DFT results

hexagonal lithium peroxide [#194] by DFT (PBEsol) (remark: without LO-TO splitting) => highest-frequency Γ mode without LO–TO splitting 827 cm^-1; vs observed: highest zone-centre phonon 788 cm⁻¹ (powder, Raman)
wurtzite magnesium selenide by DFT (PBEsol) (remark: without LO-TO splitting) => highest-frequency Γ mode without LO–TO splitting 289 cm^-1
hexagonal PtCuAl<sub>2</sub> [#187] by DFT-LDA (remark: without LO-TO splitting) => highest-frequency Γ mode without LO–TO splitting 350 cm^-1
hcp cadmium metal by DFT (PBEsol) (remark: without LO-TO splitting) => highest-frequency Γ mode without LO–TO splitting 97 cm^-1
Cu3Au-type PtCu<sub>3</sub>, under 3 GPa by DFT (PBEsol) (remark: without LO-TO splitting) => highest-frequency Γ mode without LO–TO splitting 248 cm^-1
ZnSe (zinc(II) selenide), -1% isotropic strain within the (111) plane by DFT (PBEsol) (remark: without LO-TO splitting) => highest-frequency Γ mode without LO–TO splitting 216 cm^-1; vs observed: unstrained ZnSe (zinc blende, F-43m): highest zone-centre phonon 205 cm⁻¹ (powder, 300 K, Raman scattering)
perovskite potassium trifluorozincate [#221] by DFT-LDA (remark: without LO-TO splitting) => highest-frequency Γ mode without LO–TO splitting 467 cm^-1; vs observed: highest zone-centre phonon 440 cm⁻¹ (cubic perovskite, highest of three infrared-active f1u modes, infrared absorption)
zinc-blende Si<sub>0.5</sub>Ge<sub>0.5</sub> by PET-OMAD-S (machine-learned potential) (remark: without LO-TO splitting) => highest-frequency Γ mode without LO–TO splitting 403 cm^-1; vs observed: Si0.5Ge0.5 (diamond-type random alloy, Fd-3m): highest zone-centre phonon 490 cm⁻¹ (film, 300 K, Raman scattering)
TiHfCN [P4/mmm] by DFT (PBEsol) (remark: without LO-TO splitting) => highest-frequency Γ mode without LO–TO splitting 650 cm^-1
orthorhombic ZrTaSi [#46] by DFT (PBEsol) (remark: without LO-TO splitting) => highest-frequency Γ mode without LO–TO splitting 399 cm^-1
rock-salt scandium antimonide by DFT (PBE) (remark: without LO-TO splitting) => highest-frequency Γ mode without LO–TO splitting 208 cm^-1
C11b Hf<sub>2</sub>Cu by PET-OMAD-S (machine-learned potential) (remark: without LO-TO splitting) => highest-frequency Γ mode without LO–TO splitting 155 cm^-1